DFT results

PBEsol run on AlCrTi4N2 (P-6m2), -0.5% uniaxial deformation along [0001] finished: density of states within about 0.2 eV of the Fermi level = 0.693 states/eV per atom, spin polarisation near the Fermi level = -6.33 %, largest spin moment on one atom = 2.097 μB, energy relative to the unstrained cell = 0.301 meV/atom, uniaxial stress, positive in tension = -1.439 GPa
r2SCAN run on PtSi (Pnma), on the lattice of NiSi finished: density of states within about 0.2 eV of the Fermi level = 0.183 states/eV per atom
PBEsol run on PbSn2Si5 (Pm), +3.6% (001) biaxial strain finished: density of states within about 0.2 eV of the Fermi level = 0.053 states/eV per atom
PBEsol run on Cd2SrGe2 (I4/mmm) finished: density of states within about 0.2 eV of the Fermi level = 0.407 states/eV per atom
WC run on Al3Co (P4/mmm), +0.8% (001) biaxial strain finished: density of states within about 0.2 eV of the Fermi level = 0.473 states/eV per atom, mean Fermi velocity = 5.514 10⁵ m/s
rSCAN run on half-Heusler NiTiSb finished: density of states within about 0.2 eV of the Fermi level = 0.935 states/eV per atom, mean Fermi velocity = 2.761 10⁵ m/s
RPBE run on InCuPd (P3m1), in the AgCuIn lattice finished: density of states within about 0.2 eV of the Fermi level = 0.402 states/eV per atom, mean Fermi velocity = 7.919 10⁵ m/s
PW91 run on Co (Fm-3m), biaxially strained by +2.4% in the (001) plane, cell otherwise fixed finished: density of states within about 0.2 eV of the Fermi level = 1.243 states/eV per atom, mean Fermi velocity = 3.588 10⁵ m/s, spin polarisation near the Fermi level = -74.43 %, largest spin moment on one atom = 1.756 μB; vs measured: Co (cubic close-packed (fcc), nanocrystalline, Fm-3m): ordered moment = 1.8 μB (film, 21.6 nm, for Co, 300 K, SQUID magnetometry)
PBE run on Pt2SiGe (Pmc2_1), in the Ni2SiGe lattice finished: density of states within about 0.2 eV of the Fermi level = 0.194 states/eV per atom
PBEsol run on Ru2Pt2GeSi3 (Pm), biaxially strained by +3% in the (001) plane, cell otherwise fixed (remark: doubtful) finished: density of states within about 0.2 eV of the Fermi level = 0.167 states/eV per atom
MS2 run on HfTiVN3 (P3m1), -1.6% biaxial strain in the (10-10) plane finished: density of states within about 0.2 eV of the Fermi level = 0.479 states/eV per atom
LDA (VWN)+SOC run on α-Sn, -0.8% uniaxial deformation along [001] finished: density of states within about 0.2 eV of the Fermi level = 0.104 states/eV per atom
LDA+SOC run on MgSnBi2 (R3m) (remark: doubtful) finished: density of states within about 0.2 eV of the Fermi level = 0.200 states/eV per atom
PBEsol run on ReCr3Si4 (R3) finished: density of states within about 0.2 eV of the Fermi level = 0.966 states/eV per atom, spin polarisation near the Fermi level = 3.15 %
PBE run on TiCaO2Te (P3m1) finished: density of states within about 0.2 eV of the Fermi level = 0.244 states/eV per atom
LDA run on In4Au (Ccce) finished: density of states within about 0.2 eV of the Fermi level = 0.365 states/eV per atom
PBE run on Sn2Fe3Mn3 (P-6m2), -3% (0001) biaxial strain finished: density of states within about 0.2 eV of the Fermi level = 0.918 states/eV per atom, spin polarisation near the Fermi level = 15.59 %, largest spin moment on one atom = 1.979 μB, energy relative to the unstrained cell = 22.92 meV/atom, mean in-plane stress, positive in tension = -9.505 GPa
r2SCAN run on Au2AgSb (P-6m2) finished: density of states within about 0.2 eV of the Fermi level = 0.310 states/eV per atom, mean Fermi velocity = 11.38 10⁵ m/s
WC run on CoRh (R-3m) finished: density of states within about 0.2 eV of the Fermi level = 1.522 states/eV per atom, mean Fermi velocity = 3.440 10⁵ m/s, spin polarisation near the Fermi level = -25.52 %, largest spin moment on one atom = 1.848 μB
r2SCAN run on Cu2AlN2I (I-4m2) finished: density of states within about 0.2 eV of the Fermi level = 0.233 states/eV per atom
PBE run on MnP-type PtGe (Pnma), +2.4% shear strain between [001] and [100] finished: density of states within about 0.2 eV of the Fermi level = 0.255 states/eV per atom, energy relative to the unstrained cell = 2.312 meV/atom, shear stress = 1.828 GPa
r2SCAN run on MnNBr (P-6m2), on the lattice of ReNBr finished: density of states within about 0.2 eV of the Fermi level = 0.442 states/eV per atom, spin polarisation near the Fermi level = 5.74 %, largest spin moment on one atom = 4.096 μB
RPBE run on NiFe2 (Fm-3m) finished: density of states within about 0.2 eV of the Fermi level = 1.078 states/eV per atom, mean Fermi velocity = 2.678 10⁵ m/s, spin polarisation near the Fermi level = -77.24 %, largest spin moment on one atom = 2.923 μB
PBEsol run on AgS3 (Im-3m) (remark: doubtful) finished: density of states within about 0.2 eV of the Fermi level = 0.434 states/eV per atom, mean Fermi velocity = 7.188 10⁵ m/s
PBEsol run on Mn3Pt3Fe2 (P4mm) (remark: doubtful) finished: density of states within about 0.2 eV of the Fermi level = 1.082 states/eV per atom, spin polarisation near the Fermi level = -11.64 %, largest spin moment on one atom = 2.618 μB
PBE run on AlNb6Sb (Pm-3) finished: density of states within about 0.2 eV of the Fermi level = 1.391 states/eV per atom
PBE run on Co6NbTa (P4/mmm), +2.4% uniaxial deformation along [001] finished: density of states within about 0.2 eV of the Fermi level = 1.064 states/eV per atom, energy relative to the unstrained cell = 5.585 meV/atom, uniaxial stress, positive in tension = 6.187 GPa
PBE run on Ni3Fe (Pmmn), +4.5% shear strain between [100] and [001] finished: density of states within about 0.2 eV of the Fermi level = 0.845 states/eV per atom, spin polarisation near the Fermi level = -62.10 %, largest spin moment on one atom = 2.712 μB, energy relative to the unstrained cell = 4.700 meV/atom, shear stress = 3.039 GPa; vs measured: unstrained Ni3Fe (phase not stated): ordered moment = 2.97 μB (for Fe, ordered alloy, order about 0.9 assumed, neutron diffraction)
r2SCAN run on MgTi (R-3m) finished: density of states within about 0.2 eV of the Fermi level = 0.752 states/eV per atom, mean Fermi velocity = 2.731 10⁵ m/s
vdW-DF-cx+U run on AgAuCa2Sb4 (P-4m2), in the La2AuAgSb4 lattice finished: density of states within about 0.2 eV of the Fermi level = 0.543 states/eV per atom
PBEsol run on Hg3SSe2 (P-3m1), in the Cd3SSe2 lattice (remark: doubtful) finished: density of states within about 0.2 eV of the Fermi level = 0.445 states/eV per atom
TPSS run on RuFe3Sn4 (R3) finished: density of states within about 0.2 eV of the Fermi level = 0.758 states/eV per atom, spin polarisation near the Fermi level = -59.04 %, largest spin moment on one atom = 1.713 μB